Calculated properties

With TM, we obtain for Nb3Rh (Pm-3n) a volume per atom of 16.9 Å^3/atom. Measurements on Nb3Rh (Pm-3n) find a volume of 16.73 Å³/atom (diffraction).
With r2SCAN+D3(BJ)-ATM, we obtain for trigonal Al$_{2}$WO$_{6}$ (P$\bar{3}$1m) (-1.2% biaxial strain in the (0001) plane) a volume per atom of 9.1 Å^3/atom.
With GFN1-xTB (tight binding), we obtain for SnGeSi4 (P3m1) (at 2 GPa) a volume per atom of 23.3 Å^3/atom.
With PET-OMAD-S (machine-learned potential), we obtain for trigonal YAgSeS (P3m1) (2 + 2 superlattice) a volume per atom of 23.7 Å^3/atom.
Calculations on rhombohedral SrMgTl$_{2}$Cl$_{6}$ (R$\bar{3}$) with MACE-MPA-0 (machine-learned potential) yield a volume per atom of 30.1 Å^3/atom.
With r2SCAN, we obtain for orthorhombic Sc$_{3}$GaN$_{4}$ (Cmmm) a volume per atom of 11.0 Å^3/atom.
With LDA, we obtain for TiZrTa2Si2 (I4mm) a volume per atom of 16.6 Å^3/atom.
Calculations on trigonal Cd$_{2}$ZnF$_{6}$ (P$\bar{3}$m1) with r2SCAN yield a volume per atom of 11.4 Å^3/atom.